DFT results

* orthorhombic Ca2ThTe4 [Cmmm, #65]: r2SCAN+D3(BJ)-ATM average electronic part of the relative permittivity 6.331, zero-frequency electronic refractive index (directional average) 2.516
* cubic VIr [Pm-3m, #221]: WC mean atomic volume 13.8 Å³ per atom; vs experiment: VIr (P4/mmm): volume 13.79 Å³/atom (diffraction)
* tetragonal CaMgIn [P4/nmm, #129], at 2 GPa: rMS-RPBEl (remark: doubtful) density of states within about 0.2 eV of the Fermi energy 0.423 states/eV per atom
* orthorhombic TaVNi6 [Cmmm, #65], +3% uniaxial strain along [100]: HISS mean atomic volume 11.4 Å³ per atom
* cubic Ti2TaCd [Fm-3m, #225]: MACE-MPA-0 (machine-learned potential) (remark: without LO-TO splitting) maximum zone-center phonon frequency (no LO-TO splitting) 199 cm⁻¹
* tetragonal Nb3Mo2Pd [P4/mmm, #123]: GGA-PBEsol mean atomic volume 16.3 Å³ per atom
* trigonal Ti2MoC2Si [P3m1, #156]: GGA-PBEsol density of states within about 0.4 eV of the Fermi energy 0.403 states/eV per atom, Voigt–Reuss–Hill shear modulus 133.2 GPa, VRH Young's modulus 332.3 GPa, c11 365.1 GPa, c12 145.5 GPa, c13 142.3 GPa
* orthorhombic Mn2SiSe4 [Cmmm, #65]: r2SCAN+rVV10 density of states within about 0.2 eV of the Fermi energy 0.074 states/eV per atom, largest single-site spin moment (m_max) 4.350 μB
* 2H-SiC [P63mc], +1.6% uniaxial strain along [1-100]: r²SCAN cell length a 3.109 Å, c lattice constant 5.042 Å, volumetric mass density 3.185 g/cm3, average nearest-neighbor distance 1.888 Å, smallest first-neighbour distance of carbon 1.888 Å, maximum first-shell bond length around carbon 1.900 Å; vs experiment: unstrained SiC (2H wurtzite, P63mc): density 3.2 g/cm³ (single crystal, X-ray density, X-ray diffraction); unstrained SiC (2H, P63mc): a = 3.08 Å (approximate value)
* SrSn2 [P-3m1]: vdW-DF2 mean atomic volume 37.0 Å³ per atom
* trigonal LaH2I [P-3m1, #164]: vdW-DF3-opt2 mean atomic volume 20.4 Å³ per atom
* orthorhombic SrCaAg2Ni2Si4 [C222, #21]: MACE-MPA-0 (machine-learned potential) (remark: without LO-TO splitting) maximum zone-center phonon frequency (no LO-TO splitting) 367 cm⁻¹